Q: What does PBEsol give for GdScO₃ in Pnma (-3% uniaxial strain along [001], other dimensions held)?
A: The computed bandgap energy is 3.31 eV.

Task: estimate the B3LYP result for MgCd2Zn3S6 in P3m1.
Answer: V/N 23.1 Å³ per atom

Q: What does PBEsol give for Au₂InSnSb₂ in R3m?
A: The V/N is 24.9 Å³ per atom.

Q: What does vdW-DF2 give for GaAlB2P4 in Amm2 (-1% biaxial strain in the (001) plane)?
A: The V/N is 16.5 Å³ per atom.

Q: What does SevenNet-l3i5 (machine-learned potential) give for HfAu₂Ga in P4/mmm (remark: doubtful: it relaxed to a cell whose proportions differ from the given one's by over 8%; without LO-TO splitting)?
A: The highest phonon wavenumber at q = 0 (without LO–TO splitting) is 141 cm-1.

Q: What does rev-vdW-DF2 give for Sr₃Bi₂Se₆ in R3̄m (remark: without LO-TO splitting)?
A: The highest phonon wavenumber at q = 0 (without LO–TO splitting) is 198 cm-1.

Task: estimate the LDA result for RbBaCO₃F in P6̄m2.
Answer: min. optical phonon freq. at Γ (imag. as negative) -42.28 cm-1, mean electronic dielectric constant ε_∞ 2.513, direction-averaged n(0) 1.585 and Δn (n_e − n_o) -0.116

Task: estimate the PET-OMat-S (machine-learned potential) result for WRh3 in P63/mmc.
Answer: V/N 14.3 Å³ per atom
Measurements on it find a volume of 14.00 Å³/atom (diffraction).

Q: What does PET-OMAD-S (machine-learned potential) give for Sr₂Ca₂Pb₂P₂BiSb in Cm?
A: The bulk modulus K is 26 GPa.

Q: What does PBEsol give for In₄GaP₄Bi in Imm2?
A: The density of electronic states g(E) within roughly 0.2 eV on either side of the Fermi level is 0.081 states/eV per atom.

Q: What does HSE06 give for TiCu₇ in Fm3̄m (on the lattice of TiIr7) (remark: doubtful)?
A: The magnetization M is 0.28 Bohr magnetons per atom.

Q: What does PET-OMat-S (machine-learned potential) give for BaYSb in P4/nmm?
A: The bulk modulus K is 30 GPa.

Q: What does r2SCAN give for Sn₆STe₅ in P3̄m1 (at 1 GPa)?
A: The ΔV/V is -2.097 %.

Q: What does HSE06 give for TaNi2Cu in Pmmm (on the lattice of TaPt2Cu) (remark: without LO-TO splitting)?
A: The highest phonon wavenumber at q = 0 (without LO–TO splitting) is 158 cm-1.

Q: What does PET-OMat-S (machine-learned potential) give for omega-Nb?
A: The V/N is 18.7 Å³ per atom.
When Nb (Im-3m) is measured, the volume is 17.98 Å³/atom (diffraction).

Q: What does SevenNet-0 (machine-learned potential) give for ScRhPd₂ in P4/mmm?
A: The bulk modulus K is 154 GPa.

Task: estimate the PBEsol result for Ga₃AlPAs₃ in Amm2 (-0.75% biaxial strain in the (001) plane) (remark: without LO-TO splitting).
Answer: highest phonon wavenumber at q = 0 (without LO–TO splitting) 380 cm-1

Task: estimate the optB88-vdW result for AgAuTe2 in P3m1.
Answer: ΔH_f 0.07 eV per atom

Q: What does rigid-ion Morse (force field) give for Ba3NiO4 in R-3c (+2.4% uniaxial strain along [11-20], other dimensions held) (remark: without LO-TO splitting)?
A: The highest phonon wavenumber at q = 0 (without LO–TO splitting) is 623 cm-1.

Q: What does HSE06 give for WB₂ in R3̄m?
A: The ΔH_f is -0.35 eV per atom.

Q: What does rev-vdW-DF2 give for 2H-WSe₂ (-3% uniaxial strain along [11-20])?
A: The strain energy is 11.74 meV per atom and the uniaxial stress σ (positive in tension) is -6.240 GPa.

Task: estimate the HSE12s result for Al₂Si in P4/nmm.
Answer: density of electronic states g(E) within roughly 0.2 eV on either side of the Fermi level 0.356 states/eV per atom

Q: What does rev-vdW-DF2 give for TiSiC₂ in R3m?
A: The computed bandgap energy is 1.25 eV.

Q: What does PBEsol give for MgCdZn2Se4 in P-42m?
A: The conduction-band effective mass is 0.11 m_e.